Simulation summary

La₂Ni₄InSi₃ (No. 115) / DFT (LDA) / DOS within ~0.2 eV of EF 0.705 states/eV per atom
ZrNbF₆ (No. 225) / DFT (LDA) (remark: doubtful: a missing or small moment may come from starting with too little spin, or none) / DOS within ~0.2 eV of EF 1.081 states/eV per atom
W2RuPt (P4/mmm), on the lattice of W2RuNi / DFT (r2SCAN) (remark: doubtful) / DOS within ~0.2 eV of EF 0.403 states/eV per atom
CsCoCl3 (P63/mmc), +0.75% biaxial strain in the (0001) plane / DFT-PBEsol / DOS within ~0.2 eV of EF 0.877 states/eV per atom / spin polarisation in the vicinity of the Fermi level -97.70 % / maximum local spin moment 2.434 μ_B / E(ε) − E(0) 0.221 meV/atom / ⟨σ∥⟩ (tension positive) 0.286 GPa [experiment: unstrained CsCoCl3 (P63/mmc): ordered moment = 3.11 μB (single crystal, for Co, neutron diffraction)]
RuPtAgAl (No. 216) / DFT (r2SCAN) / DOS within ~0.2 eV of EF 0.845 states/eV per atom / mean Fermi speed 3.837 10⁵ m/s / spin polarisation in the vicinity of the Fermi level -49.48 % / maximum local spin moment 1.290 μ_B
SnGe₃Pb₆ (No. 160) / DFT (r2SCAN) / DOS within ~0.2 eV of EF 0.211 states/eV per atom
Ta₅Ag₃ (No. 12), -0.8% (010) biaxial strain / TPSS / DOS within ~0.2 eV of EF 0.855 states/eV per atom
Re3Ir (Pm-3m), +2% biaxial strain in the (001) plane / LDA+SOC / DOS within ~0.2 eV of EF 0.756 states/eV per atom / mean Fermi speed 5.143 10⁵ m/s
Ni₂Se₃ (No. 148), -0.5% (0001) biaxial strain / optB86b-vdW / DOS within ~0.2 eV of EF 0.607 states/eV per atom
Zr₃Ir₂PdZnIn₂ (No. 38) / OFR2 / DOS within ~0.2 eV of EF 0.562 states/eV per atom
IrRhCoCu (P3m1) / revTPSS / DOS within ~0.2 eV of EF 0.894 states/eV per atom / mean Fermi speed 3.687 10⁵ m/s / spin polarisation in the vicinity of the Fermi level 7.43 % / maximum local spin moment 1.950 μ_B
Pd₃Al₅ (No. 47) / MS-PBEl / DOS within ~0.2 eV of EF 0.268 states/eV per atom
NbRu7 (Fm-3m) / DFT (LDA) (remark: doubtful) / DOS within ~0.2 eV of EF 0.951 states/eV per atom
TaPd₆Zn (No. 123), 12 GPa / DFT (LDA) (remark: doubtful) / DOS within ~0.2 eV of EF 0.415 states/eV per atom
CeCoSi (No. 129), uniaxial [001] strain of +1.5% / DFT-PBEsol (remark: doubtful) / DOS within ~0.2 eV of EF 1.620 states/eV per atom
ZrTaSnS₆ (No. 8) / LAK / DOS within ~0.2 eV of EF 0.250 states/eV per atom
Hg₂ZnTe₃ (No. 164) / DFT (LDA) (remark: doubtful) / DOS within ~0.2 eV of EF 0.482 states/eV per atom
Cs₂AgSiBr₅Cl (No. 107) / HSE03 (remark: doubtful: this method may have relaxed the cell to another structure than the given one) / DOS within ~0.2 eV of EF 0.167 states/eV per atom
Sc4CoAu2Ga (R-3m) / DFT (r2SCAN) / DOS within ~0.2 eV of EF 0.617 states/eV per atom / VRH shear modulus G 37.02 GPa / Hill-averaged Young's modulus 99.81 GPa / second-order elastic constant C11 164.5 GPa / second-order elastic constant C12 94.05 GPa / second-order elastic constant C13 71.25 GPa
rhombohedral P, -1% (0001) biaxial strain / DFT (LDA) / DOS within ~0.2 eV of EF 0.201 states/eV per atom / mean Fermi speed 6.535 10⁵ m/s
HgSnZnSe₃ (No. 156) / hybrid DFT (HSE06) / DOS within ~0.2 eV of EF 0.158 states/eV per atom
AlB2-type MnB₂ (No. 191) / TM (remark: not the ground state) / DOS within ~0.2 eV of EF 0.283 states/eV per atom / mean Fermi speed 5.256 10⁵ m/s / spin polarisation in the vicinity of the Fermi level 2.89 % / maximum local spin moment 1.802 μ_B [experiment: ordered moment = 2.6 μB (powder, for Mn, neutron diffraction)]
TiMoCo4Ag2 (P-4m2) / DFT-PBEsol / DOS within ~0.2 eV of EF 0.554 states/eV per atom
Cs₂NaVI₆ (No. 164) / MS2 (remark: doubtful: the run may have ended in a false, metastable or unconverged electronic or spin state) / DOS within ~0.2 eV of EF 0.526 states/eV per atom / spin polarisation in the vicinity of the Fermi level 99.99 %
CoAl₆ (No. 166) / PBEsol+SOC / DOS within ~0.2 eV of EF 0.454 states/eV per atom / maximum local spin moment 0.518 μ_B / maximum absolute site-resolved orbital moment m_orb 0.017 μ_B
YNiCuZn (No. 160), uniaxial [11-20] strain of -2% / SOGGA11 / DOS within ~0.2 eV of EF 0.612 states/eV per atom / mean Fermi speed 4.965 10⁵ m/s / E(ε) − E(0) 2.406 meV/atom / uniaxial stress (tension positive) -1.929 GPa
Pb₂MnNSb (No. 123), in the unit cell of Pb₂CaNSb / DFT (r2SCAN) / DOS within ~0.2 eV of EF 0.259 states/eV per atom / spin polarisation in the vicinity of the Fermi level -48.44 % / maximum local spin moment 4.464 μ_B
WMoPt₂ (No. 123) / DFT (LDA) / DOS within ~0.2 eV of EF 0.799 states/eV per atom / mean Fermi speed 4.380 10⁵ m/s
La₃SnC₂ (No. 139) / SOGGA11 / DOS within ~0.2 eV of EF 0.344 states/eV per atom
PtPdSi₂ (No. 11), -2% (100) biaxial strain / SCAN / DOS within ~0.2 eV of EF 0.240 states/eV per atom
BaLa₂Ir (No. 166) / AM05 / DOS within ~0.2 eV of EF 0.906 states/eV per atom
Ce₂FeGe₄ (No. 38), uniaxial [100] strain of +1% / DFT-PBEsol / DOS within ~0.2 eV of EF 1.501 states/eV per atom / spin polarisation in the vicinity of the Fermi level -21.38 % / maximum local spin moment 0.933 μ_B / E(ε) − E(0) 0.995 meV/atom / uniaxial stress (tension positive) 1.605 GPa